Relaxed structures from a DFT study of Zn on Pb's site in PbZrO3 (Pbam)

They can include metastable forms and reference structures, such as a clean host or a free molecule. Learned potentials proposed many of the starting structures, and made any amorphous part.

A periodic cell (O48Pb15ZnZr16), relaxed in r2SCAN with forces of up to 0.12 eV/Å left:
80
Lattice="-5.9157 0 8.2202 5.9157 0 8.2202 0 11.8259 0" pbc="T T T"
O 0.35 2.61 1.598
O -0.076 8.93 1.662
Zr 1.416 4.356 1.99
O -0.074 5.786 2.123
Zr -1.395 7.357 2.054
O -0.099 11.753 2.486
Pb 1.179 1.436 4.138
O -1.275 1.896 4.106
O 1.57 4.096 4.07
Pb 1.801 7.303 4.099
O -1.628 7.731 4.098
O 1.366 10.004 4.08
Pb -1.804 4.397 4.19
Pb -1.211 10.407 4.175
O -3.045 5.984 5.82
O 2.874 6.001 5.815
O -0.035 11.799 5.784
O -2.951 0.032 5.905
O 2.897 0.066 5.933
O -0.072 5.847 6.027
Zr 4.378 1.461 6.142
Zr 1.439 4.439 6.144
Zr 1.547 10.346 6.144
Zr -1.533 1.482 6.172
Zr -1.437 7.376 6.163
Zr -4.398 10.421 6.176
O 3.211 3.15 6.308
O -2.659 3.195 6.289
O 0.252 2.772 6.375
O -0.138 8.968 6.406
O 2.869 8.81 6.462
O -3.084 8.851 6.513
O 4.54 1.121 8.217
O -1.203 1.193 8.218
Zn -5.239 1.371 8.219
Pb 1.238 1.515 8.214
Pb -1.683 4.436 8.215
Pb 4.189 4.399 8.218
O 1.783 4.705 8.217
O -4.052 4.766 8.216
O -1.734 7.018 8.218
O 4.134 6.995 8.217
Pb -4.18 7.433 8.221
Pb 1.787 7.437 8.22
Pb 4.652 10.244 8.219
Pb -1.202 10.255 8.218
O 1.219 10.71 8.216
O -4.758 11.181 8.216
O -3.081 8.855 9.923
O 2.876 8.817 9.967
O -0.133 8.964 10.023
O 0.257 2.768 10.062
O -2.657 3.199 10.144
O 3.216 3.155 10.129
Zr -1.535 1.484 10.262
Zr 4.378 1.459 10.293
Zr 1.44 4.44 10.289
Zr -1.436 7.378 10.273
Zr 1.547 10.344 10.29
Zr -4.399 10.422 10.257
O -0.078 5.839 10.409
O -2.956 0.038 10.533
O 2.891 0.071 10.498
O -3.048 5.989 10.614
O 2.867 6.008 10.618
O -0.038 11.798 10.651
Pb -1.803 4.404 12.241
Pb 1.181 1.439 12.293
O -1.272 1.897 12.329
Pb 1.799 7.302 12.344
O -1.627 7.728 12.337
Pb -1.213 10.407 12.264
O 1.572 4.097 12.364
O 1.368 10.003 12.353
O -0.1 11.751 13.945
O -0.07 5.787 14.306
Zr 1.416 4.352 14.445
Zr -1.393 7.357 14.382
O 0.349 2.607 14.836
O -0.077 8.931 14.773

A periodic cell (O48Pb15ZnZr16, charge +2), relaxed in r2SCAN with forces of up to 0.15 eV/Å left:
80
Lattice="-5.9157 0 8.2202 5.9157 0 8.2202 0 11.8259 0" pbc="T T T"
O 0.252 2.583 1.502
O -0.064 8.972 1.513
Zr 1.392 4.304 1.97
Zr -1.391 7.335 2.042
O -0.038 5.832 2.131
O -0.117 11.715 2.529
Pb 1.751 7.244 3.995
O -1.362 1.882 4.094
O 1.611 4.183 4.07
O -1.625 7.722 4.068
O 1.394 9.959 4.107
Pb 1.231 1.405 4.209
Pb -1.247 10.384 4.194
Pb -1.757 4.377 4.338
O -0.053 11.802 5.77
O -2.977 0.046 5.932
O 2.768 0.192 5.853
O -3.027 5.965 5.868
O -0.117 5.79 6.021
O 2.761 6.208 5.951
Zr 4.372 1.422 6.09
Zr 1.453 4.426 6.139
Zr -4.383 10.418 6.143
Zr -1.543 1.468 6.188
Zr -1.416 7.386 6.153
Zr 1.544 10.372 6.168
O 0.245 2.783 6.308
O -2.678 3.201 6.273
O 3.213 3.133 6.421
O -0.063 8.948 6.407
O -3.072 8.839 6.46
O 3.19 9.216 6.71
O 4.516 0.543 8.217
Zn -5.299 1.244 8.218
O -1.208 1.216 8.218
Pb 1.268 1.52 8.216
Pb 4.238 4.361 8.216
Pb -1.671 4.499 8.217
O -4.082 4.742 8.217
O 1.742 4.77 8.217
O 4.157 6.998 8.218
O -1.673 7.067 8.218
Pb 1.799 7.252 8.218
Pb -4.156 7.427 8.22
Pb 4.676 10.111 8.215
Pb -1.195 10.219 8.219
O 1.165 10.82 8.216
O -4.8 11.132 8.217
O 3.186 9.212 9.722
O 3.212 3.133 10.011
O -3.072 8.841 9.975
O -0.059 8.944 10.026
O 0.248 2.779 10.127
Zr -1.543 1.469 10.246
O -2.677 3.203 10.163
Zr 4.371 1.423 10.345
Zr 1.454 4.424 10.295
Zr -1.415 7.384 10.282
Zr -4.382 10.419 10.291
Zr 1.545 10.371 10.267
O -0.117 5.789 10.412
O -2.979 0.051 10.509
O 2.759 6.208 10.483
O 2.768 0.193 10.578
O -3.029 5.968 10.564
O -0.055 11.8 10.663
Pb -1.757 4.376 12.098
Pb 1.229 1.407 12.219
Pb -1.249 10.385 12.243
O -1.357 1.885 12.341
O 1.395 9.961 12.326
O 1.61 4.181 12.364
Pb 1.752 7.242 12.443
O -1.624 7.721 12.366
O -0.121 11.711 13.906
O -0.04 5.83 14.304
Zr -1.39 7.334 14.394
Zr 1.391 4.303 14.465
O 0.254 2.58 14.93
O -0.06 8.966 14.924

A periodic cell (O48Pb15ZnZr16, charge -2), relaxed in r2SCAN with forces of up to 0.15 eV/Å left:
80
Lattice="-5.9157 0 8.2202 5.9157 0 8.2202 0 11.8259 0" pbc="T T T"
O -0.185 8.991 1.827
O 0.096 2.907 1.993
Zr 1.412 4.417 2.033
Zr -1.418 7.364 2.068
O 0.062 5.962 2.186
O -0.007 11.802 2.445
Pb 1.812 7.343 4.041
O 1.641 4.12 4.117
O -1.627 7.742 4.111
O 1.346 9.963 4.12
Pb -1.192 10.423 4.12
Pb 1.107 1.522 4.175
O -1.345 1.798 4.152
Pb -1.8 4.351 4.178
O -2.965 5.936 5.785
O 2.93 5.946 5.846
O -0.004 11.823 5.8
O -2.86 11.716 5.911
O 2.972 0.001 5.965
O -0.052 5.86 6.063
Zr 1.558 10.374 6.146
Zr -1.592 1.455 6.206
Zr 4.443 1.473 6.203
O -2.672 3.21 6.25
Zr 1.44 4.453 6.156
Zr -1.43 7.379 6.155
Zr -4.381 10.386 6.16
O 0.211 2.791 6.35
O 3.125 3.074 6.387
O -3.155 8.713 6.36
O -0.162 8.98 6.442
O 2.814 8.778 6.471
O -1.091 1.147 8.222
O 4.565 1.196 8.222
Zn -4.348 1.526 8.212
Pb 1.257 1.542 8.218
Pb 4.159 4.319 8.221
Pb -1.741 4.464 8.218
O 1.777 4.714 8.221
O -4.1 4.774 8.221
O -1.788 7.044 8.221
O 4.172 7.036 8.223
Pb -4.202 7.518 8.222
Pb 1.793 7.467 8.225
Pb -1.159 10.281 8.223
Pb 4.741 10.266 8.223
O -4.669 10.482 8.22
O 1.197 10.719 8.221
O 2.815 8.781 9.973
O -0.16 8.978 10
O 0.214 2.788 10.095
O 3.128 3.076 10.059
O -3.151 8.718 10.08
Zr -1.592 1.456 10.235
Zr 4.444 1.473 10.24
O -2.668 3.214 10.19
Zr 1.439 4.454 10.285
Zr -1.432 7.38 10.289
Zr -4.38 10.385 10.281
Zr 1.558 10.374 10.297
O -0.058 5.855 10.377
O 2.971 0.001 10.481
O -2.859 11.716 10.528
O 2.925 5.95 10.595
O -0.004 11.825 10.644
O -2.968 5.939 10.66
Pb 1.108 1.523 12.265
O -1.348 1.798 12.291
O 1.639 4.124 12.325
Pb -1.796 4.349 12.262
O -1.627 7.744 12.333
O 1.343 9.962 12.323
Pb -1.194 10.424 12.321
Pb 1.812 7.346 12.409
O -0.006 11.802 13.998
O 0.066 5.967 14.26
Zr 1.412 4.417 14.409
Zr -1.419 7.364 14.378
O 0.092 2.911 14.451
O -0.186 8.992 14.618

A periodic cell (O48Pb15ZnZr16, charge -1, atomic moments summing to 0.5 μB), relaxed in r2SCAN with forces of up to 0.16 eV/Å left:
80
Lattice="-5.9157 0 8.2202 5.9157 0 8.2202 0 11.8259 0" pbc="T T T"
O 0.185 2.822 1.726
O -0.178 8.972 1.829
Zr 1.421 4.428 2.028
Zr -1.426 7.362 2.063
O 0.014 5.909 2.177
O -0.023 11.782 2.449
O -1.299 1.841 4.105
O 1.597 4.072 4.094
Pb 1.809 7.387 4.052
O -1.631 7.733 4.109
O 1.338 9.975 4.116
Pb -1.164 10.382 4.127
Pb 1.143 1.479 4.165
Pb -1.804 4.428 4.181
O -2.974 5.925 5.778
O 2.931 5.918 5.807
O -0.005 11.82 5.795
O -2.888 11.769 5.919
O 2.954 0.012 6
O -0.057 5.858 6.035
Zr 1.433 4.448 6.147
Zr -1.566 1.468 6.179
Zr 4.411 1.458 6.169
Zr -1.43 7.377 6.161
Zr -4.374 10.411 6.165
Zr 1.548 10.36 6.151
O -2.686 3.181 6.282
O 0.221 2.779 6.358
O 3.136 3.067 6.402
O -3.161 8.717 6.352
O 2.789 8.75 6.433
O -0.177 8.99 6.421
O 4.72 1.129 8.218
O -1.163 1.166 8.218
Pb 1.238 1.545 8.215
Zn -5.049 1.804 8.22
Pb -1.731 4.412 8.214
Pb 4.15 4.365 8.218
O 1.754 4.735 8.216
O -4.082 4.787 8.217
O 4.143 7.04 8.217
O -1.791 7.053 8.217
Pb -4.198 7.527 8.218
Pb 1.774 7.453 8.221
Pb -1.185 10.293 8.219
Pb 4.749 10.271 8.221
O -4.684 10.501 8.216
O 1.175 10.698 8.216
O 3.141 3.071 10.036
O 2.796 8.758 9.999
O -0.17 8.982 10.008
O 0.228 2.773 10.081
O -2.68 3.187 10.149
O -3.152 8.725 10.077
Zr -1.568 1.467 10.255
Zr 4.409 1.456 10.265
Zr 1.433 4.45 10.285
Zr -1.432 7.379 10.274
Zr -4.375 10.407 10.269
Zr 1.545 10.357 10.284
O 2.945 0.019 10.436
O -0.069 5.847 10.396
O -2.895 11.776 10.516
O 2.923 5.923 10.626
O -0.011 11.817 10.64
O -2.982 5.932 10.657
Pb -1.803 4.424 12.244
Pb 1.142 1.481 12.259
O -1.301 1.842 12.329
O 1.595 4.075 12.34
O -1.631 7.732 12.326
O 1.337 9.976 12.318
Pb -1.167 10.381 12.314
Pb 1.807 7.39 12.397
O -0.02 11.784 13.983
O 0.024 5.919 14.259
Zr 1.421 4.425 14.407
Zr -1.425 7.362 14.373
O -0.183 8.978 14.604
O 0.179 2.829 14.712

A periodic cell (O48Pb15ZnZr16), relaxed in r2SCAN with forces of up to 0.21 eV/Å left:
80
Lattice="-5.9157 0 8.2202 5.9157 0 8.2202 0 11.8259 0" pbc="T T T"
O -0.01 3.003 1.574
O -0.271 9.124 1.946
Zr -1.402 7.384 2.042
Zr 1.425 4.384 2.099
O 0.065 5.961 2.284
O 0.307 0.357 2.517
Zn 0.679 1.61 4.104
O -1.413 1.895 4.107
O 1.346 3.54 4.107
Pb -1.815 4.485 4.11
Pb 1.761 7.428 4.111
O -1.662 7.778 4.106
O 1.342 10.002 4.108
Pb -1.159 10.223 4.111
O 0.298 0.349 5.691
O 2.978 5.795 5.681
O -2.916 5.884 5.823
O 0.063 5.959 5.926
Zr 4.389 1.458 6.15
Zr 1.426 4.382 6.114
Zr 1.542 10.437 6.126
O 3.18 11.637 6.074
O -2.795 11.703 6.066
Zr -1.517 1.473 6.174
Zr -1.403 7.382 6.172
Zr -4.355 10.372 6.18
O -0.274 9.129 6.262
O -3.185 8.678 6.379
O 2.697 8.684 6.355
O -2.854 3.014 6.46
O 3.029 2.955 6.503
O -0.008 2.999 6.637
O -1.172 1.037 8.219
O 4.747 1.036 8.217
Pb -4.713 1.576 8.238
Pb 1.205 1.575 8.195
Pb -1.72 4.319 8.211
Pb 4.192 4.324 8.22
O -4.201 4.809 8.246
O 1.713 4.81 8.19
O -1.762 7.115 8.226
O 4.152 7.119 8.206
Pb -4.178 7.46 8.228
Pb 1.74 7.454 8.209
Pb 4.65 10.333 8.157
O -4.753 10.615 8.241
O 1.162 10.613 8.192
Pb -1.269 10.334 8.281
O -2.886 2.956 9.932
O 0.097 2.899 9.975
O 3.061 3.013 9.97
O -3.218 8.686 10.076
O 2.729 8.677 10.055
O -0.212 9.021 10.129
Zr 1.429 4.46 10.246
Zr -1.527 1.457 10.287
Zr 4.4 1.473 10.261
Zr -1.456 7.4 10.283
Zr -4.379 10.438 10.311
Zr 1.566 10.374 10.253
O -2.732 11.632 10.361
O 3.119 11.708 10.367
O -0.031 5.914 10.513
O 0.131 0.07 10.627
O 2.999 5.884 10.608
O -2.938 5.798 10.752
Pb 1.183 1.454 12.329
O -1.29 1.794 12.328
O 1.599 4.085 12.327
Pb -1.559 4.58 12.322
Pb 1.806 7.447 12.325
O -1.661 7.756 12.326
O 1.422 10.013 12.327
Pb -1.125 10.338 12.325
O 0.129 0.069 14.027
O -0.029 5.913 14.141
Zr 1.428 4.458 14.41
Zr -1.455 7.398 14.367
O -0.213 9.018 14.527
O 0.096 2.9 14.68

A periodic cell (O48Pb15ZnZr16, charge +2), relaxed in r2SCAN with forces of up to 0.14 eV/Å left:
80
Lattice="-5.9157 0 8.2202 5.9157 0 8.2202 0 11.8259 0" pbc="T T T"
O 0.164 2.719 1.83
O -0.267 9.107 1.928
Zr -1.398 7.35 2.017
O 0.006 5.844 2.216
O 0.557 1.375 2.397
O 1.242 10.193 4.022
O -1.431 1.827 4.116
O 1.479 3.691 4.136
Pb -1.808 4.499 4.092
O -1.646 7.764 4.093
Pb -1.222 10.093 4.121
Pb 1.764 7.391 4.255
Zn 0.719 1.867 4.4
O 2.994 5.822 5.7
O 0.348 0.435 5.752
O -2.901 5.872 5.843
O 0.121 6.033 5.927
Zr 1.526 10.461 6.081
O 3.181 11.626 6.126
O -2.83 11.682 6.126
Zr -1.568 1.441 6.153
Zr 4.378 1.448 6.187
Zr 1.413 4.423 6.162
Zr -1.422 7.373 6.187
O -0.295 9.157 6.2
Zr -4.387 10.315 6.162
O 2.66 8.683 6.268
O -3.177 8.672 6.383
O -2.876 2.982 6.48
O -0.009 3.009 6.532
O 3.069 3.019 6.453
Pb -4.646 1.392 8.055
Pb 1.143 1.506 8.143
Pb -4.187 7.309 8.106
Pb 4.593 10.333 8.142
O -1.176 1.054 8.212
Pb -1.699 4.267 8.192
Pb 4.147 4.398 8.16
O 1.773 4.823 8.205
O -1.748 7.068 8.224
O 4.113 7.081 8.192
Pb 1.727 7.471 8.204
Pb -1.271 10.315 8.236
O 1.146 10.616 8.163
O 4.761 1.057 8.28
O -4.193 4.785 8.26
O -4.799 10.687 8.265
O 0.107 2.86 10.018
O -2.819 3.006 9.963
O 3.102 3.071 9.995
O -3.185 8.608 10.035
O 2.727 8.664 10.073
O -0.224 9.005 10.117
Zr -4.28 10.196 10.229
Zr 1.52 10.334 10.243
Zr -1.582 1.414 10.283
Zr 4.241 1.487 10.285
Zr -4.376 4.447 10.329
Zr 1.398 4.423 10.266
Zr -1.413 7.346 10.29
O -2.814 11.613 10.32
O 3.064 11.697 10.358
O 0.019 5.917 10.475
O 0.078 0.03 10.612
O 2.996 5.888 10.647
O -2.924 5.791 10.778
Pb 1.12 1.434 12.305
O -1.337 1.739 12.341
O 1.622 4.095 12.331
Pb 1.787 7.394 12.253
O -1.631 7.765 12.322
O 1.372 10.03 12.33
Pb -1.154 10.311 12.292
Pb -1.648 4.4 12.398
O 0.151 0.108 14.105
O 0.013 5.934 14.246
Zr -1.42 7.39 14.348
Zr 1.422 4.411 14.396
O 0.075 2.898 14.622
O -0.227 9.038 14.572

A periodic cell (O48Pb15ZnZr16, charge -2), relaxed in r2SCAN with forces of up to 0.18 eV/Å left:
80
Lattice="-5.9157 0 8.2202 5.9157 0 8.2202 0 11.8259 0" pbc="T T T"
O 0.091 2.899 1.698
O -0.121 8.929 1.834
Zr -1.47 1.476 2.088
Zr 1.414 4.412 2.065
Zr -1.404 7.392 2.05
O 0.012 5.909 2.179
O -0.1 11.702 2.25
Zn 1.58 1.46 4.112
O -1.545 1.742 4.111
O 1.613 4.222 4.11
Pb -1.833 4.473 4.103
Pb 1.798 7.332 4.116
O -1.621 7.753 4.111
O 1.314 10.015 4.11
Pb -1.095 10.431 4.112
O -2.926 5.876 5.76
O 2.993 5.897 5.801
O 0.023 5.92 6.044
O -0.096 11.706 5.969
O -2.946 0.002 6.137
Zr -1.472 1.476 6.135
Zr 4.346 1.455 6.127
Zr 1.414 4.41 6.156
Zr -1.403 7.391 6.171
Zr -4.369 10.37 6.18
Zr 1.551 10.379 6.154
O 3.132 11.646 6.181
O 3.12 3.078 6.446
O -3.147 8.714 6.368
O 2.728 8.681 6.376
O -0.128 8.938 6.387
O 0.087 2.904 6.522
O -2.818 3.051 6.463
Pb -4.71 1.539 8.147
Pb -1.219 10.435 8.15
O 4.74 1.138 8.177
Pb -1.737 4.346 8.206
Pb 4.18 4.346 8.233
O -4.149 4.817 8.218
O 1.769 4.818 8.222
O -1.779 7.076 8.219
O 4.135 7.073 8.222
Pb 1.737 7.451 8.188
O -4.724 10.618 8.216
O 1.193 10.619 8.223
O -1.173 1.138 8.265
Pb 1.2 1.539 8.29
Pb -4.177 7.452 8.256
Pb 4.697 10.441 8.299
O 0.155 2.863 10.005
O -2.793 3.08 9.995
O 3.106 3.058 9.986
O -3.18 8.688 10.061
O 2.774 8.719 10.07
O -0.206 9.046 10.124
O 2.967 0.006 10.304
Zr -1.571 1.454 10.313
Zr 1.422 4.461 10.269
Zr -1.423 7.408 10.262
Zr -4.366 10.377 10.285
Zr 1.548 10.37 10.262
O -2.791 11.652 10.26
O 0.017 5.942 10.436
O 0.071 0.061 10.627
O -2.928 5.9 10.635
O 2.984 5.881 10.684
Pb 1.195 1.442 12.329
O -1.21 1.849 12.33
O 1.632 4.061 12.331
Pb -1.822 4.516 12.327
Pb 1.848 7.413 12.335
O -1.642 7.745 12.331
O 1.374 10.039 12.33
Pb -1.104 10.303 12.333
O 0.072 0.061 14.033
O 0.021 5.946 14.225
Zr 1.422 4.46 14.39
Zr -1.422 7.408 14.401
O -0.209 9.048 14.532
O 0.152 2.865 14.659

A periodic cell (O48Pb15ZnZr16, charge -1, atomic moments summing to 0.6 μB), relaxed in r2SCAN with forces of up to 0.14 eV/Å left:
80
Lattice="-5.9157 0 8.2202 5.9157 0 8.2202 0 11.8259 0" pbc="T T T"
O 0.052 2.951 1.646
O -0.24 9.066 1.907
Zr -1.415 7.388 2.044
Zr 1.41 4.416 2.067
O 0.053 5.971 2.186
O 0.115 0.11 2.458
Zn 0.868 1.172 4.108
O -1.364 1.836 4.108
O 1.621 4.173 4.107
Pb -1.819 4.48 4.099
Pb 1.791 7.382 4.109
O -1.639 7.759 4.108
O 1.347 9.97 4.107
Pb -1.148 10.273 4.11
O 0.116 0.108 5.756
O -2.899 5.865 5.786
O 3.022 5.864 5.811
O 0.063 5.979 6.029
Zr 4.35 1.45 6.138
Zr 1.411 4.414 6.146
Zr 1.538 10.379 6.148
O 3.131 11.649 6.13
O -2.864 11.755 6.063
Zr -1.507 1.476 6.15
Zr -1.414 7.387 6.171
Zr -4.368 10.372 6.173
O -0.242 9.069 6.306
O -2.841 3.025 6.45
O -3.197 8.681 6.351
O 2.705 8.674 6.36
O 3.085 3.034 6.465
O 0.05 2.954 6.566
O -1.175 1.082 8.23
O 4.74 1.082 8.206
Pb -4.733 1.565 8.197
Pb 1.181 1.562 8.231
Pb 4.171 4.348 8.216
Pb -1.747 4.351 8.213
O -4.148 4.827 8.214
O 1.768 4.826 8.219
O -1.774 7.125 8.215
O 4.139 7.125 8.218
Pb -4.182 7.423 8.23
Pb 1.729 7.42 8.206
Pb 4.659 10.358 8.182
O -4.754 10.618 8.223
O 1.164 10.619 8.209
Pb -1.257 10.358 8.254
O 0.117 2.883 9.987
O -2.827 3.037 9.968
O 3.081 3.032 9.99
O -3.206 8.68 10.072
O 2.723 8.686 10.082
O -0.243 9.071 10.117
Zr -1.568 1.449 10.295
Zr 4.409 1.477 10.285
Zr 1.415 4.458 10.265
Zr -1.433 7.388 10.273
Zr -4.379 10.378 10.285
Zr 1.547 10.372 10.26
O -2.787 11.649 10.304
O 0.047 5.975 10.415
O 3.046 11.761 10.371
O 0.096 0.077 10.621
O -2.898 5.868 10.622
O 3.009 5.872 10.65
Pb 1.16 1.442 12.323
O -1.276 1.816 12.327
O 1.628 4.079 12.327
Pb -1.85 4.476 12.322
Pb 1.811 7.426 12.33
O -1.647 7.756 12.327
O 1.364 10.019 12.327
Pb -1.133 10.307 12.323
O 0.098 0.078 14.034
O 0.052 5.98 14.24
Zr 1.417 4.458 14.386
Zr -1.43 7.389 14.38
O -0.245 9.074 14.538
O 0.112 2.889 14.672

A periodic cell (O48Pb15ZnZr16, charge +2), relaxed in r2SCAN with forces of up to 0.11 eV/Å left:
80
Lattice="-5.9157 0 8.2202 5.9157 0 8.2202 0 11.8259 0" pbc="T T T"
O 0.47 2.481 1.717
O -0.051 8.946 1.708
Zr -1.395 7.336 2.077
Zr 1.478 10.339 2.084
O -0.086 5.73 2.228
O -0.15 11.759 2.542
Pb 1.011 1.442 3.757
O -1.195 1.971 4.065
O 1.481 3.574 4.11
O -1.643 7.718 4.114
O 1.378 9.961 4.094
Pb -1.749 4.421 4.169
Pb 1.77 7.343 4.228
Pb -1.26 10.302 4.267
O 0.281 0.276 5.551
O 2.923 5.894 5.767
O 0.031 5.892 5.941
O -3.002 5.956 5.889
O -2.738 11.733 5.938
O 3.101 11.749 5.974
Zr 1.601 10.371 6.134
Zr -1.473 1.526 6.191
Zr 4.412 1.468 6.164
Zr -4.476 4.331 6.24
Zr 1.481 4.37 6.176
Zr -1.394 7.358 6.188
Zr -4.331 10.45 6.23
O -2.698 3.119 6.257
O -0.231 9.106 6.322
O 3.165 3.063 6.428
O 2.826 8.758 6.436
O -3.13 8.766 6.462
O 0.115 2.911 6.605
Pb -4.165 7.4 8.14
O -1.254 1.114 8.242
Pb 1.252 1.519 8.232
Pb -1.594 4.426 8.215
Pb 4.2 4.411 8.22
O 1.78 4.723 8.224
O -1.728 7.029 8.237
O 4.151 6.991 8.239
Pb 4.606 10.217 8.217
O 1.184 10.711 8.185
O 4.592 1.103 8.255
Zn -5.192 1.331 8.259
O -4.09 4.738 8.258
Pb 1.785 7.447 8.308
Pb -1.205 10.267 8.279
O -4.648 11.18 8.273
O 2.922 8.868 9.949
O -0.048 8.847 10.009
O -3.014 8.92 9.969
O 0.264 2.727 10.078
O 3.22 3.177 10.138
Zr 4.267 1.431 10.248
O -2.569 3.262 10.154
Zr -4.427 4.381 10.221
Zr -1.526 1.5 10.303
Zr 1.444 4.458 10.3
Zr -1.45 7.403 10.31
Zr 1.501 10.319 10.317
O -0.183 5.74 10.412
O 2.785 0.116 10.464
O 2.829 6.044 10.598
O -0.186 11.69 10.617
O -3.096 5.935 10.751
O -3.284 0.388 10.865
Pb -1.607 4.469 12.191
Pb 1.195 1.496 12.318
O -1.186 1.9 12.364
O 1.506 4.096 12.371
O -1.585 7.695 12.361
O 1.418 10.017 12.37
Pb 1.798 7.366 12.464
Pb -1.19 10.391 12.451
O 0.017 11.777 13.988
O -0.019 5.813 14.343
Zr -1.388 7.339 14.402
O -0.098 8.958 14.758
O 0.355 2.604 14.888

A periodic cell (O48Pb15ZnZr16), relaxed in r2SCAN with forces of up to 0.15 eV/Å left:
80
Lattice="-5.9157 0 8.2202 5.9157 0 8.2202 0 11.8259 0" pbc="T T T"
O -0.177 9.029 1.756
O 0.137 2.866 2.037
Zr 1.429 4.392 2.03
Zr -1.389 7.366 2.048
O 0.087 5.972 2.15
O -0.028 11.81 2.478
Pb 1.811 7.346 4.026
Pb -1.162 10.395 4.016
Pb 1.089 1.557 4.11
O -1.426 1.769 4.132
O 1.672 4.124 4.12
O -1.6 7.747 4.1
O 1.301 10.005 4.09
Pb -1.778 4.317 4.173
O -3.049 5.994 5.809
O 2.89 6.01 5.83
O -0.175 11.712 5.862
O 2.808 0.119 6.01
O -0.085 5.814 6.042
Zr 4.309 1.454 6.129
Zr -1.427 7.36 6.145
Zr 1.513 10.344 6.129
O -3.263 0.246 6.214
Zr -1.591 1.447 6.19
Zr -4.472 4.388 6.212
Zr 1.435 4.452 6.162
O 0.252 2.755 6.319
O -2.623 3.237 6.326
O 3.234 3.174 6.371
O 2.886 8.841 6.449
O -3.009 8.866 6.489
O -0.079 8.894 6.471
Zn -5.001 0.968 7.462
O -1.189 1.226 8.236
O 4.78 1.173 8.172
Pb 1.209 1.5 8.227
Pb -1.694 4.399 8.235
Pb 4.199 4.389 8.239
O 1.8 4.737 8.22
O -4.083 4.775 8.228
O -1.75 7.024 8.226
O 4.153 7.02 8.216
Pb 1.779 7.455 8.17
Pb -1.2 10.264 8.16
Pb 4.659 10.261 8.187
O 1.191 10.708 8.205
O -4.76 10.941 8.214
Pb -4.16 7.397 8.25
O 3.14 3.07 10.035
O 2.798 8.75 10.002
O -3.146 8.777 10.025
O 0.198 2.823 10.073
O -2.724 3.146 10.118
O -0.197 9.036 10.056
Zr 4.452 1.477 10.201
Zr -4.385 10.428 10.239
Zr 1.564 10.376 10.25
Zr -1.544 1.489 10.272
Zr 1.457 4.422 10.278
Zr -1.402 7.373 10.271
O 0.038 5.926 10.438
O 2.996 11.814 10.36
O -2.894 11.793 10.52
O 0.003 0.009 10.632
O 2.969 5.923 10.639
O -2.95 5.951 10.653
Pb 1.822 7.267 12.248
Pb -1.21 10.402 12.16
Pb 1.18 1.499 12.312
O -1.294 1.856 12.342
O 1.643 4.07 12.348
Pb -1.799 4.435 12.3
O -1.592 7.75 12.338
O 1.387 10.032 12.327
O -0.121 11.73 14.054
O -0.081 5.77 14.275
Zr 1.504 10.268 14.336
Zr -1.398 7.349 14.372
O 0.422 2.59 14.645
O -0.038 8.89 14.756

A periodic cell (O48Pb15ZnZr16), relaxed in r2SCAN with forces of up to 0.23 eV/Å left:
80
Lattice="-5.9157 0 8.2202 5.9157 0 8.2202 0 11.8259 0" pbc="T T T"
O 0.29 2.723 1.798
O -0.165 8.941 1.784
Zr 1.459 4.464 2.074
Zr -1.431 7.362 2.075
O -0.064 5.833 2.198
O -0.064 11.758 2.46
Pb 1.151 1.466 4.117
O -1.29 1.853 4.116
O 1.576 4.058 4.117
Pb -1.806 4.402 4.1
Pb 1.8 7.413 4.112
O -1.647 7.725 4.119
O 1.318 9.964 4.122
Pb -1.179 10.363 4.159
O -3.011 5.939 5.802
O 2.907 5.919 5.819
O -0.036 11.796 5.803
O -2.954 0.002 5.948
O 2.912 0.02 5.993
O -0.055 5.866 6.057
Zr 4.348 1.424 6.153
Zr -1.553 1.477 6.186
Zr 1.403 4.439 6.159
Zr -1.446 7.365 6.179
Zr 1.519 10.35 6.168
Zr -4.389 10.406 6.184
O 3.187 3.117 6.335
O 0.219 2.773 6.414
O -2.709 3.144 6.352
O 2.779 8.739 6.429
O -3.14 8.757 6.413
O -0.184 8.976 6.422
O -1.194 1.143 8.232
O 4.662 1.198 8.233
Pb 1.212 1.528 8.228
Zn -5.397 2.191 8.233
Pb -1.733 4.379 8.224
Pb 4.093 4.46 8.232
O -4.141 4.713 8.233
O 1.774 4.715 8.232
O -1.794 7.043 8.232
O 4.107 7.005 8.232
Pb -4.198 7.539 8.232
Pb 1.739 7.456 8.233
Pb -1.211 10.28 8.231
Pb 4.754 10.27 8.232
O -4.705 10.619 8.231
O 1.172 10.678 8.23
O 0.213 2.776 10.045
O 2.775 8.736 10.038
O -0.187 8.978 10.04
O -2.711 3.142 10.109
O 3.185 3.114 10.129
O -3.148 8.752 10.055
Zr 4.352 1.421 10.313
Zr -1.551 1.474 10.277
Zr 1.403 4.436 10.305
Zr -1.444 7.365 10.283
Zr 1.519 10.349 10.293
Zr -4.388 10.407 10.28
O -0.05 5.871 10.408
O -2.951 0 10.514
O 2.913 0.019 10.471
O 2.911 5.917 10.645
O -3.009 5.936 10.659
O -0.028 11.8 10.662
O -1.291 1.853 12.348
O 1.575 4.057 12.348
Pb 1.798 7.411 12.34
O -1.648 7.725 12.344
O 1.318 9.965 12.339
Pb -1.182 10.362 12.293
Pb 1.154 1.467 12.356
Pb -1.805 4.411 12.371
O -0.07 11.753 14.004
O -0.069 5.825 14.266
Zr 1.46 4.465 14.39
Zr -1.431 7.361 14.386
O 0.296 2.717 14.664
O -0.161 8.936 14.682
